DFT results

r2SCAN+D3(BJ)-ATM+SOC gives Sb4AlN5 (I-4m2) a V/N of 16.6 Å3/atom. DFT-LDA predicts that calcium rhodium gallium silicide (CaRh2GaSi) (I4mm) (external pressure of 15 GPa) has a V/N of 15.2 Å3/atom. r2SCAN meta-GGA gives ZnTiO3 (zinc metatitanate) (Cmc2_1) (uniaxial strain ε = +3% along [010]) a V/N of 10.7 Å3/atom. DFT (PBEsol) predicts that Li3NbO4 (lithium orthoniobate) (I4/mmm) (external pressure of 6 GPa) has a V/N of 8.4 Å3/atom. As measured, Li3NbO4 (C2/m) at ambient pressure has a volume of 9.39 Å³/atom (20 K, diffraction). DFT (PBEsol) gives BaCuO2 (Cmmm) a V/N of 14.7 Å3/atom. r2SCAN+D3(BJ) predicts that hafnium titanium sulfide (Hf2TiS6) (P-3m1) (+1% (0001) biaxial strain) has a V/N of 21.6 Å3/atom. r2SCAN meta-GGA predicts that Rb4HI3 (Pm-3m) has a V/N of 47.9 Å3/atom. HISS+SOC predicts that intermetallic VRu2Cd (Fm-3m) (external pressure of 10 GPa) has a V/N of 13.8 Å3/atom. r2SCAN meta-GGA predicts that barium silver silicide (BaAgSi) (P6_3/mmc) has a V/N of 28.1 Å3/atom. r2SCAN meta-GGA predicts that ZnTiN2 (zinc titanium nitride) (I-42d) has a V/N of 12.0 Å3/atom. HSE06 hybrid DFT gives In2SeCl4 (I4/mmm) a V/N of 32.6 Å3/atom. DFT (PBEsol) gives intermetallic Ti3Co (P6_3/mmc) a V/N of 14.5 Å3/atom. DFT (PBEsol) gives K2Cd2STe2 (C2/m) a V/N of 32.5 Å3/atom. r2SCAN+D3(BJ)-ATM gives BeCdO2 (I-42d) (at 6 GPa) a V/N of 9.9 Å3/atom. r2SCAN+rVV10 gives intermetallic Nb5Cr (Cmmm) (external pressure of 5 GPa) a V/N of 16.4 Å3/atom. SCAN gives BeSe (P42/mnm) (-2% uniaxial strain along [001]) a V/N of 17.7 Å3/atom. TM predicts that Ba3MgC4N8 (R-3m) has a V/N of 17.3 Å3/atom. r2SCAN meta-GGA predicts that Si2CGe (P-4m2) (uniaxial strain ε = -1.5% along [100]) has a V/N of 15.0 Å3/atom. r2SCAN meta-GGA predicts that RhCuAl6 (Cmmm) has a V/N of 14.7 Å3/atom. r2SCAN meta-GGA predicts that titanium tantalum antimonide (TiTa2Sb) (Ama2) has a V/N of 18.1 Å3/atom. optPBE-vdW gives Sn4Ge2Si3C3 (Cm) a V/N of 20.4 Å3/atom. DFT-LDA predicts that BaAl2S2Se2 (Cccm) has a V/N of 25.7 Å3/atom. PET-MAD-S 1.6 (machine-learned potential) gives rubidium iridium sulfide (RbIrS2) (R-3m) a V/N of 21.1 Å3/atom. Stillinger-Weber (force field) gives CdZn3SSe3 (Cm) a V/N of 23.2 Å3/atom. HSE06 hybrid DFT gives cesium lithium manganese telluride (CsLiMnTe2) (I-4m2) (remark: not the ground state) a V/N of 33.5 Å3/atom. DFT (PBEsol) gives rock-salt tantalum carbide (uniaxial strain ε = -1.5% along [111]) a V/N of 10.9 Å3/atom. When unstrained TaC (Fm-3m) is measured, the volume is 11.04 Å³/atom (diffraction). HSE06 hybrid DFT gives Rb2KAu3Bi2 (R-3m) a V/N of 34.8 Å3/atom. r2SCAN+SOC gives barium strontium magnesium sulfide (Ba2SrMgS4) (P2/m) a V/N of 27.7 Å3/atom. AM05 gives Ta3Al5 (Fmm2) a V/N of 16.4 Å3/atom. HSE06 hybrid DFT gives Cd4HgSSe4 (R3m) a V/N of 28.4 Å3/atom. DFT-LDA gives Co2TaSi2 (I4/mmm) a V/N of 12.2 Å3/atom. DFT-LDA predicts that Ba2SrW2O9 (R-3m) has a V/N of 13.2 Å3/atom.